| Crystal | Space group | Case | Functional | Remark | Result | lab value |
|---|---|---|---|---|---|---|
| Cu2FeSiSe4 | Pmn21 | - | PBEsol | not the ground state | maximum local spin moment 3.079 μB | - |
| rhombohedral MnB2GeO6 | R-3 | alternating spin-up and spin-down (0001) planes | PBEsol | - | maximum local spin moment 4.357 μB; energy referenced to the solution from a ferromagnetic initial guess -3.34 meV per Mn atom | - |
| monoclinic Cu4Ni2SiGeO10 | Cm | +2.25% [001] uniaxial strain, lateral dimensions fixed | r²SCAN | - | maximum local spin moment 1.699 μB; ΔE vs. the undeformed cell 4.836 meV per atom; applied uniaxial stress (σ > 0 for tension) 5.897 GPa | - |
| trigonal Li2ReBr6 | P-31m | - | r²SCAN | not the ground state | maximum local spin moment 2.201 μB | - |
| monoclinic CoFCl | P21/m | ferromagnetic alignment | B3PW91 | - | maximum local spin moment 2.681 μB | - |
| double perovskite Ba2MnMoO6 | Fm-3m | - | MS2 | - | maximum local spin moment 4.431 μB | ordered moment = 3.87 μB (for Mn, 1.5 K, neutron powder diffraction) |
| monoclinic RhCuF6 | C2/m | C2/m ordering, 33% unlike pairs | rVV10 | - | maximum local spin moment 0.871 μB; E_rel (reference: C2/m ordering, 100% unlike pairs) 15.68 meV per atom | - |
| trigonal Ba2CoZnO2S2 | P3m1 | - | LDA+U | - | maximum local spin moment 2.606 μB | - |
| Ba2TbSbO6 | Fm-3m | - | r²SCAN0 | - | maximum local spin moment 5.858 μB | - |
| BaIrPtO6 | P312 | +0.5% biaxial strain in the (0001) plane | r²SCAN | - | maximum local spin moment 1.362 μB; ΔE vs. the undeformed cell 0.414 meV per atom; mean biaxial stress (tension positive) 1.033 GPa | - |
| NiCO5 | P1 | spins up-down-up-down | rVV10 | - | maximum local spin moment 1.150 μB; relative energy E_rel (ferromagnetic start = 0) 0.675 meV per Ni atom | - |
| tetragonal Gd2CrO6 | I-42m | - | r²SCAN | - | maximum local spin moment 6.752 μB | - |
| triclinic C12H11Cl3CoN6 | P-1 | - | r²SCAN+SOC | - | maximum local spin moment 2.564 μB; maximum magnitude of the site-projected orbital moment 0.088 μB | - |
| cubic BaSrCrSnO6 | F-43m | (001) in-plane biaxial strain of +3% | HSE03 | - | maximum local spin moment 2.225 μB | - |
| trigonal TiWAl10 | P312 | +1.5% (0001) biaxial strain, out-of-plane dimension fixed | rVV10 | doubtful | maximum local spin moment 0.062 μB | - |
| orthorhombic Ag2FeSnS4 | Fmm2 | (001) in-plane biaxial strain of -1% | HSEsol | - | maximum local spin moment 3.409 μB | - |
| orthorhombic IrPO2F6 | Cmmm | - | HSE06+D3 | - | maximum local spin moment 1.351 μB | - |
| cubic NaMoTl2F6 | Fm-3m | - | PBEsol+SOC | - | maximum local spin moment 2.495 μB; maximum magnitude of the site-projected orbital moment 0.072 μB | - |
| triclinic C10H10FeN4O10 | P-1 | 1.5 GPa | rVV10 | - | maximum local spin moment 3.484 μB | - |
| monoclinic LiNi2Ga3O8 | Cm | - | r²SCAN | - | maximum local spin moment 1.710 μB | - |
| cubic UAuCu4 | F-43m | +2.4% [001] uniaxial strain, lateral dimensions fixed | PBEsol | not the ground state; doubtful: a reported test of magnetic order or of stability may not show what is said of it | maximum local spin moment 1.436 μB | - |
| orthorhombic LiCoF4 | Cmmm | - | PBEsol | not the ground state | maximum local spin moment 3.044 μB | LiCoF4 (P21/c): ordered moment = 3.62 μB (for Co, 2 K, neutron powder diffraction) |
| tetragonal Pd9NiAg2 | P4/mmm | (001) in-plane biaxial strain of -2% | TM | doubtful: the k-mesh, or the interpolation on it, may be too coarse | maximum local spin moment 0.926 μB | - |
| KTi2F7 | Cmmm | - | HSE12s | - | maximum local spin moment 0.811 μB | - |
| monoclinic Sr2CrSbO6 | C2/m | magnetic ordering: 120° spiral | PBEsol | - | maximum local spin moment 2.692 μB; energy relative to the ferromagnetically initialized state 16.40 meV per Cr atom | Sr2CrSbO6 (P-1): ordered moment = 2.368 μB (for Cr, 2 K, neutron powder diffraction) |
| tetragonal Cs2MnF4 (cesium tetrafluoromanganate(II)) | I4/mmm | - | PBEsol+U | - | maximum local spin moment 4.486 μB | - |
| Y5Rh2O12 | C2/m | - | HSE06 | - | maximum local spin moment 0.822 μB | - |
| rhombohedral Ba2LaRuO6 | R-3 | - | mBJ | - | maximum local spin moment 2.115 μB | Ba2LaRuO6 (P-1): ordered moment = 1.96 μB (powder, for Ru, neutron diffraction) |
| rhombohedral PuO | R-3m | - | rVV10+U | - | maximum local spin moment 4.442 μB | - |
| La4Ni3PtO10 | P-1 | -3% biaxial strain in the (001) plane, other dimensions held | HSE06 | - | maximum local spin moment 1.704 μB; ΔE vs. the undeformed cell 25.20 meV per atom; mean biaxial stress (tension positive) -10.61 GPa | - |
| beta-manganese(II) pyrovanadate | - | -2.4% (001) biaxial strain, out-of-plane dimension fixed | r²SCAN | - | maximum local spin moment 4.041 μB; ΔE vs. the undeformed cell 11.13 meV per atom; mean biaxial stress (tension positive) -6.381 GPa | unstrained Mn2V2O7 (alpha, triclinic, P-1): ordered moment = 5.19 μB (single crystal, for Mn, 4 K, single-crystal neutron diffraction refinement) |
| rhombohedral CsOsF6 (caesium hexafluoroosmate(V)) | R-3m | [1-100] axis strained uniaxially by -0.5% | DD-RSH-CAM | - | maximum local spin moment 2.558 μB | - |